Simulation summary

[PET-OMat-S (machine-learned potential)] TiMoC (P31m): bulk modulus K = 234 GPa
[SCAN+rVV10] In2SeBrCl3 (Fmm2, orthorhombic): theoretical electronic band gap = 1.31 eV
[vdW-DF2] SnPb5Si2 (Amm2, orthorhombic): cell volume per atom = 40.2 A^3/atom
[SCAN+rVV10] CdI2-type titanium(IV) telluride, +1.5% [1-100] uniaxial strain: density of electronic states g(E) within roughly 0.2 eV on either side of the Fermi level = 0.435 states/eV per atom, mean magnitude of the group velocity on the Fermi surface = 3.993 10⁵ m/s, elastic strain energy = 0.932 meV per atom, longitudinal stress in uniaxial tension (+) or compression (−) = 1.047 GPa
[PET-MAD-S 1.6+D3(BJ) (machine-learned potential)] CdHg2Zn3Se6 (P3m1, trigonal): Voigt–Reuss–Hill shear modulus = 19.82 GPa, VRH Young's modulus = 53.07 GPa, single-crystal elastic constant C11 = 82.28 GPa, single-crystal elastic constant C12 = 38.66 GPa, single-crystal elastic constant C13 = 37.33 GPa, single-crystal elastic constant C33 = 106.1 GPa
[WC] NaNiO2 (P21/c): cell volume per atom = 9.8 A^3/atom; vs observed: NaNiO2 (C2/m): volume 9.98 Å³/atom (diffraction)
[HSE06] SmIr2Ge2 (I4/mmm, tetragonal): net magnetic moment μ = 1.19 μB/atom
[Stillinger-Weber (force field)] Cd3SeTe2 (P63mc, hexagonal): cell volume per atom = 31.8 A^3/atom